DFT results

Crystal	Symmetry	Case	experiment	Functional	Remark	Result
lithium niobate-type TiFeO₃	-	-	-	rSCAN	-	theoretical band gap 0.0 eV
rutile titanium dioxide	-	-	TiO2 (anatase, I41/amd): hole mass 0.8 m_e	PW91	-	hole mass (harmonic mean over directions) 3.237 m_e
CoFe	P-6m2	-	CoFe (Pm-3m): ordered moment 2.9 μB (for Fe, ordered alloy, neutron diffraction and magnetometer)	PW91	not the ground state	density of states within about 0.2 eV of the Fermi level 1.592 states/eV per atom; spin polarisation near the Fermi level -50.60 %; largest spin moment on one atom 2.283 μB
orthorhombic Sn₂GePb₅	#25	(001) biaxial strain, ε = +1%	-	MACE-MPA-0 (machine-learned potential)	-	volume 38 Å³ per atom
cubic ordered Mg₀.₇₅Zn₀.₂₅S	#221	-	-	PET-OMat-S (machine-learned potential)	-	lowest optical phonon at the zone centre (negative if imaginary) 22.35 cm⁻¹
cubic tantalum	#229	under uniaxial strain of +1.6% in the [110] direction	-	SevenNet-l3i5 (machine-learned potential)	-	energy relative to the unstrained cell 0.720 meV/atom; uniaxial stress, positive in tension 0.754 GPa
monoclinic GeHf₂O₆	#5	+3.6% biaxial strain parallel to (100), zero out-of-plane strain	-	PBE	doubtful	hole mass (harmonic mean over directions) 2.829 m_e; energy relative to the unstrained cell 9.287 meV/atom
trigonal Al₃PAsSb	#156	under uniaxial strain of -2% in the [112̄0] direction	-	PBE	-	volume 24 Å³ per atom
monoclinic HfZrSe₃Te	#11	-	-	PBE+D3(BJ)	-	volume 25 Å³ per atom
MnFe	Pm-3m	-	-	PBEsol	-	density of states within about 0.2 eV of the Fermi level 1.137 states/eV per atom; mean Fermi velocity 3.124 10⁵ m/s; spin polarisation near the Fermi level 50.54 %; largest spin moment on one atom 1.622 μB
cubic V₆CoNi	#200	under uniaxial strain of +3% in the [001] direction	-	PBE	-	density of states within about 0.2 eV of the Fermi level 1.065 states/eV per atom
monoclinic Sc₂GeSiO₇	#8	-	-	optB88-vdW	doubtful	hole mass (harmonic mean over directions) 3.008 m_e
Sr2TiRuO6	P4/mmm	+1.2% biaxial strain in the (100) plane	-	PBEsol	doubtful	energy relative to the unstrained cell 2.872 meV/atom; mean in-plane stress, positive in tension 3.673 GPa
BaMgTi2O6	Amm2	-	-	PBE	-	lowest optical phonon at the zone centre (negative if imaginary) -68.86 cm⁻¹; mean electronic relative permittivity 4.997; long-wavelength refractive index (mean over directions) 2.235
hexagonal ordered Si₀.₅Ge₀.₅	#187	-	Si0.5Ge0.5 (alloy, amorphous): optical gap 1.43 eV (film, hydrogenated a-Si,Ge:H, about 50 at.% Ge, magnetron sputtered, Tauc plot)	LDA	doubtful: the gap is so narrow that the bands may be crossed or inverted	theoretical band gap 0.1 eV
rock-salt strontium sulfide	#225	-	smallest direct gap 4.83 eV (NaCl type, single crystal, 2 K, direct gap at X point)	PBEsol+D3	-	theoretical smallest direct gap 2.763 eV
NbMo₂ReS₈	-	2D slab	-	PBEsol	-	mean electron effective mass 0.65 electron masses
fluorite-type cobalt disilicide	#225	-	-	PBEsol	without LO-TO splitting	highest zone-center phonon frequency 345 cm⁻¹
Ta4CoNi3Si4	Pm	-	-	PBE	-	volume 13 Å³ per atom
monoclinic Bi₂As₄SeTe₈	#8	-	-	PBE+D3(BJ)	doubtful: the gap is so narrow that the bands may be inverted	mean electron effective mass 0.09 electron masses
hexagonal AlCu	#187	-	AlCu (C2/m): volume 14.03 Å³/atom (diffraction)	PBEsol	-	volume 13 Å³ per atom
trigonal ordered Cd₀.₂₅Zn₀.₇₅Te	#156	(0001) biaxial strain, ε = -1.2%	-	PBE0@PBE	-	theoretical smallest direct gap 2.506 eV
antimony trisulfide	-	2D slab, biaxially strained in plane by +2%	-	PBE	-	ionization potential 6.1 eV
omeiite (OsAs₂)	-	-	-	PBEsol	-	hole mass (harmonic mean over directions) 1.113 m_e
rhombohedral Ba₂BiSbO₆	#148	-	a = 6.059, c = 14.781 Å (diffraction)	PBEsol	-	lattice constant a 6.069 Å; lattice constant c 14.62 Å; density 7.489 g/cm³; mean distance to the nearest neighbour 2.179 Å; shortest distance from Bi to its first shell of neighbours 2.312 Å; longest distance from Bi to its first shell of neighbours 2.312 Å
HfZr2N3	C2/m	-	-	PBEsol	doubtful: it includes the strain energy of another functional's geometry	energy relative to the P2/m order -3.231 meV/atom
tetragonal lithium vanadyl silicate	#129	-	volume 9.98 Å³/atom (293 K, diffraction)	PBE+U	-	volume 10 Å³ per atom
tetragonal Li₂PbNSb	#123	-	-	PET-OMAD-S (machine-learned potential)	-	volume 18 Å³ per atom
Pb2Ti4O9F2	C2/m	-	optical gap 3.0 eV (at an unstated temperature, by diffuse reflectance spectroscopy)	HSE06	-	theoretical band gap 3.8 eV
trigonal GaAl₂N₃	#156	(112̄0) biaxial strain, ε = +2%	GaAl2N3 (alloy, P63mc): band gap 4.87 eV (film, optical transmittance and reflectance)	GW (G0W0 from PBE)	-	theoretical smallest direct gap 3.757 eV
orthorhombic Mn₃FePd₃Ni	#44	under uniaxial strain of -1.5% in the [100] direction	-	PBEsol	not the ground state	volume 13 Å³ per atom
orthorhombic ScCu₆Al₆	#71	-	-	WC	-	density of states within about 0.4 eV of the Fermi level 0.300 states/eV per atom